tetragonal InAlN<sub>2</sub> in I-42d, #122 / a fit to the RPA's screening (on r²SCAN's bands) / range-separation parameter of the model dielectric function 1.37 Å⁻¹
Th3InN in Pm-3m / r²SCAN / elastic shear modulus 47 GPa / elastic modulus (E) 122 GPa
orthorhombic LaPaO<sub>4</sub> in Pbcm, #57 / r²SCAN / net spin moment 0.00 μB per atom
monoclinic Cr<sub>2</sub>TiO<sub>5</sub> in C2/c, #15 / r²SCAN+U / maximum local moment m<sub>max</sub> 2.36 μ_B / saturation magnetization 0.00 T / min(E<sub>non</sub>-FM) − E<sub>FM</sub> -23 meV per magnetic atom
α-plumbous oxide in P4/nmm, #129 / r²SCAN+rVV10 / formation enthalpy -1.26 eV per atom; vs experiment: formation enthalpy = -52.4 kcal/mol (red, II)
rhombohedral GaRh<sub>3</sub>O<sub>6</sub> in R-3, #148 / r²SCAN / formation enthalpy -1.16 eV per atom
rhombohedral gallium(III) fluoride, NM calculation / r²SCAN / cell volume per atom 11.5 Å³/atom; vs experiment: GaF3 (R-3c): volume = 11.77 Å³/atom (293 K, diffraction)
trigonal Fe<sub>5</sub>Si in P-3m1, #164 / r²SCAN / elastic shear modulus 50 GPa / elastic modulus (E) 138 GPa
monoclinic Na<sub>7</sub>Cu<sub>2</sub>Ag<sub>2</sub>TlAs<sub>4</sub> in Cm, #8 / r²SCAN+rVV10 / cell volume per atom 21.7 Å³/atom
tetragonal Sr<sub>4</sub>GeS<sub>2</sub> in I4<sub>1</sub>/amd, #141, (1 0 3) facet / r²SCAN / surface energy γ 0.70 J/m2
hexagonal Mg<sub>2</sub>Zr<sub>3</sub>Sb<sub>3</sub> in P6<sub>3</sub>/mcm, #193 / r²SCAN+rVV10 / net spin moment 0.00 μB per atom
cubic Zn<sub>3</sub>Be<sub>13</sub>O<sub>16</sub> in I-43m, #217 / HSE06 / theoretical E<sub>gap</sub> 6.77 eV